Calculated properties

ScGaO3 (space group R3c) (at the lattice parameters of InGaO3) was studied in PET-OMAD-S (machine-learned potential), where its lowest optical phonon at the zone centre (negative if imaginary) equals 144.6 cm⁻¹.
Within DFT-PBEsol, double perovskite Ba2ZnMoO6 (-1.5% biaxial strain parallel to (001)) is found to have a density of 6.819 g/cm³, a mean distance to the nearest neighbour of 2.110 Å, a shortest distance from O to its first shell of neighbours of 1.912 Å, a longest distance from O to its first shell of neighbours of 2.178 Å and a strain normal to the (001) plane of 1.782 %.
Within SevenNet-0+D3(BJ) (machine-learned potential), ZrPtSe4 (space group P2/m) (shear strain of +1.12% between the [001] and [010] directions) (remark: without LO-TO splitting) is found to have a highest zone-center phonon frequency of 206 cm-1.
Within LDA (VWN), PdNiAu2Sn4 (space group P-3m1) is found to have a density of states within about 0.2 eV of the Fermi level of 0.418 states/eV per atom.
Within DFT-PBEsol, a nanosheet of gallium(II) selenide (GaSe) (in-plane εxx = εyy = +1%) (remark: without LO-TO splitting) is found to have a highest zone-center phonon frequency of 308 cm-1.
Within DFT-PBEsol, ordered Ge0.5Si0.5O2 (space group C2) (-3% biaxial strain parallel to (001)) is found to have a longest distance from Si to its first shell of neighbours of 1.633 Å and a strain normal to the (001) plane of 0.762 %.
Hf4CoIr3Sb4 (space group P-43m) (uniaxial [111] strain of +3%, laterally clamped) was studied in DFT-r2SCAN, where its mean electron effective mass equals 1.76 m_e.
Ti2Ta3Nb3C4 (space group P3m1) (uniaxial [0001] strain of -1.5%, laterally clamped) was studied in DFT-r2SCAN, where its density of states within about 0.4 eV of the Fermi level equals 0.502 states/eV per atom, its energy relative to the unstrained cell equals 4.343 meV/atom and its uniaxial stress, positive in tension equals -6.940 GPa.
VNi2Si (space group Fm-3m) was studied in optB86b-vdW, where its formation energy equals -0.37 eV/atom.
Mg2Al5 (space group C2/m) was studied in PET-OMAD-S (machine-learned potential), where its lowest optical phonon at the zone centre (negative if imaginary) equals 110.4 cm⁻¹.
Hf3VCN3 (space group I4mm) (+1% biaxial strain parallel to (001)) was studied in DFT (LDA) (remark: doubtful), where its computed band gap equals 0.00 eV.
Within DFT-PBEsol, a nanosheet of SnPt4Se10 (in-plane εxx = εyy = +1%) is found to have an ionization energy of 5.48 eV.
thallium(I) iodide (TlI) (space group Pm-3m) (at the lattice parameters of CsI) was studied in DFT-PBE, where its mean distance to the nearest neighbour equals 4.044 Å and its mean distance from the Tl site to its 8 nearest neighbours equals 4.044 Å.
Within r²SCAN+SOC, Cu6Ir3Pt (space group P-6m2) (at 2 GPa) is found to have a computed band gap of 0.00 eV.
Within DFT-PBE, B2 ScCu is found to have a volume of 17.4 Å³/atom. In the lab, ScCu (Pm-3m) shows a volume of 17.26 Å³/atom (diffraction).
HfZr3Se8 (space group P-4m2) was studied in DFT-PBE, where its mean electron effective mass equals 0.52 m_e.
Within revPBE, Zn5SSe2Te2 (space group R3m) is found to have a formation energy of -0.58 eV/atom.
Within MS2, AlPb2NbO6 (space group Pmm2) is found to have a hole mass (harmonic mean over directions) of 0.484 m_e.
Ba8P4OH2 (space group I4/mmm) was studied in DFT-PBEsol (remark: doubtful), where its lattice constant a equals 4.966 Å and its mean distance from the P site to its first shell of neighbours equals 3.532 Å.
Within GLLB-SC, ordered Ge0.5Si0.5S2 (space group I-4) (remark: doubtful) is found to have a hole mass (harmonic mean over directions) of 0.704 m_e.
Within GW (G0W0 from PBEsol), ordered Mg0.5Zn0.5O (space group R-3m) is found to have a computed band gap of 4.56 eV. In experiments on Mg0.5Zn0.5O (alloy), the band gap is 4.5 eV (film).
1T-tin(IV) selenide (space group P-3m1) (under uniaxial strain of +1% in the [1-100] direction) was studied in HSE06@PBE, where its computed band gap equals 0.86 eV. In experiments on unstrained SnSe2 (P-3m1), the band gap is 1.23 eV (piezoreflectance and absorption).
ScPb2SbO6 (space group Fm-3m) (+4.5% biaxial strain parallel to (001)) was studied in DFT-PBEsol, where its computed smallest direct gap equals 2.084 eV.
Within GFN1-xTB (tight binding), ordered WS0.75Se1.25 (space group P3m1) (P3m1 chemical order, 10% hetero-pairs) is found to have an energy relative to the P3m1 order with 30% unlike pairs of -1.300 meV/atom.